Computed values

| formula | space group | system | theory | remark | result | lab value |
|---|---|---|---|---|---|---|
| TaS₂ | - | neutral S vacancy in a sheet, 36-atom host supercell | DFT (LDA) | - | density of states within about 0.4 eV of the Fermi level 0.333 states/eV per atom | - |
| InGaAl₂O₆ | R3, rhombohedral | - | DFT-PBEsol | - | lattice constant a 5.022 Å; lattice constant c 13.34 Å | - |
| Cs₃Rb₃Au₂Ge₈ | Pmm2, orthorhombic | - | MACE-MPA-0 (machine-learned potential) | - | shear modulus (Hill average) 8.55 GPa; Young's modulus (Hill average) 22.08 GPa; highest zone-centre vibration of the computed cell 232.7 cm⁻¹; energy of mixing from Rb3AuGe4 and Cs3AuGe4 in the Pmmn structure 5.457 meV/atom; Poisson's ratio (Hill average) 0.291; longitudinal speed of sound in a polycrystal 2.491 km/s | - |
| In3Al2P2As3 | Cm | (010) surface, 8.3 Å film | SevenNet-l3i5 (machine-learned potential) | - | surface energy 0.6 J/m2 | - |
| GeSi3O8 | P-4 | B substituting for Si (site 2 of 2), 1 in 6 | DFT-PBEsol | doubtful: it includes the strain energy of another functional's geometry | substitution energy 3.2 eV | - |
| ZrPtP₂F₂ | Pm, monoclinic | two-dimensional (2D) nanosheet, number of layers: 1 | PBE+D3(BJ) | - | energy of formation -1.5 eV/atom | - |
| SnS₂ | Pa3̄, cubic | (110) facet, 4.5 Å thick | DFT-PBE | - | mean distance to the nearest neighbour 2.317 Å; distance between the film's outermost nuclei 4.045 Å; shortest distance between two atoms 2.063 Å | - |
| SnSi₄C₃Ge₂ | P3m1, trigonal | - | PBE+D3(BJ) | doubtful: it includes the strain energy of another functional's geometry | energy of formation 0.4 eV/atom | - |
| alpha-As₂Se₃ | - | two-dimensional (2D) nanosheet, 3-layer-thick film | r2SCAN+D3(BJ) | - | calculated smallest direct gap 1.916 eV | bulk As2Se3 (phase not stated): smallest direct gap 2.2 eV (single crystal, optical absorption and photoconduction) |
| W5Mo | Cmmm | (010) surface, 9.0 Å film | r2SCAN+SOC | - | work function 4.9 eV | - |
| TaNbC2 | P-6m2 | - | DFT (LDA) | - | density of states within about 0.2 eV of the Fermi level 0.415 states/eV per atom; mean Fermi velocity 6.390 10⁵ m/s | - |
| TlPF₆ | R3̄m, rhombohedral | Pb at the Tl position, (0001) biaxial strain ε∥ = -1% (ordered-cell indexing), 1 of 4 sublattice sites | DFT-PBEsol | - | lattice constant c 15.34 Å; mean distance from the doped site to its 12 nearest neighbours 3.127 Å; change in volume per atom 2.959 % | - |
| Sn2TeS | P4/mmm | - | DFT-r2SCAN | doubtful | energy of mixing from SnTe and SnS in the Fm-3m structure 87.69 meV/atom | - |
| SrMg₂FeH₈ | P3̄m1, trigonal | neutral Fe-on-Mg antisite, 36-atom host supercell | SCAN | - | net spin moment of the cell 4 μB; largest spin moment on one atom 3.341 μB | - |
| In₂SeS | P3̄m1, trigonal | two-dimensional (2D) nanosheet, number of layers: 1 | HSE06@PBE | doubtful | electron affinity 4.1 eV | - |
| GeSiO4 | I41md | (110) surface, 8.6 Å film | MACE-MPA-0 (machine-learned potential) | - | surface energy 0.9 J/m2 | - |
| AgScS₂ | R3m, rhombohedral | Sb at the S position (6-fold site), substitution level 1/14 | DFT-PBE | doubtful: the moment doesn't fit the electron count, so bands are partly filled on this k-mesh | net spin moment of the cell 0.851 μB; largest spin moment on one atom 0.142 μB | - |
| CsLiCl₂ | P4/nmm, tetragonal | - | PET-OMat-S (machine-learned potential) | - | bulk modulus 17 GPa | - |
| Ga₂NP | R3m, rhombohedral | (112̄0) facet, 7.0 Å thick | optB88-vdW | - | ionization energy 5.5 eV | - |
| InBr | Cmcm, orthorhombic | Cd at the In position, substitution level 1/12 | DFT-PBEsol | doubtful | substitution energy 0.7 eV | - |
| Al₃InO₆ | Pc, monoclinic | - | DFT-PBEsol | doubtful: it includes the strain energy of another functional's geometry | energy of formation -2.8 eV/atom | - |
| BaTiO₃ | Pm, monoclinic | neutral O vacancy (next to 2 Ti), 30 atoms per supercell, pure elements as reference | DFT-PBE | - | defect formation energy 5.4 eV | - |
| BGaAlP₃ | Imm2, orthorhombic | - | DFT-PBEsol | - | energy of formation -0.3 eV/atom | - |
| WO₃ | P4̄2₁m, tetragonal | N at the O position (next to 1 W), with 4.17% nitrogen | DFT-r2SCAN | - | lattice constant a 7.592 Å; lattice constant c 3.916 Å; mean distance from the doped site to its nearest neighbour 1.837 Å; change in volume per atom 0.609 % | - |
| Al₂PAs | Cm, monoclinic | - | DFT-PBE | - | volume 22 Å³/atom | - |
| IrCu | R3̄m, rhombohedral | (112̄0) facet, 6.7 Å thick | DFT-r2SCAN | - | density of states within about 0.2 eV of the Fermi level 1.266 states/eV per atom | - |
| NbMoS3 | P21/m | - | DFT-PBE | - | volume 17 Å³/atom | - |
| TiGeSi | Fdd2, orthorhombic | (010) facet, 4.3 Å thick | DFT-PBEsol | - | mean distance to the nearest neighbour 2.487 Å; distance between the film's outermost nuclei 2.683 Å; shortest distance between two atoms 2.466 Å | - |
| WSSe | P3̄m1, trigonal | two-dimensional (2D) nanosheet, number of layers: 1 | PBE+D3(BJ) | - | cleavage energy 0.6 J/m2 | - |
| diamond cubic Si | Fd-3m | - | revPBE | - | bulk modulus 86 GPa | bulk modulus 97.8 GPa |
| Hg₂Zn₂SeSTe₂ | Pm, monoclinic | - | PET-MAD-S 1.6 (machine-learned potential) | - | volume 28 Å³/atom | - |
| VF₂ | P4₂/mnm, tetragonal | (001) facet, 8.2 Å thick | DFT-PBE | - | net moment 1.0 μB/atom | - |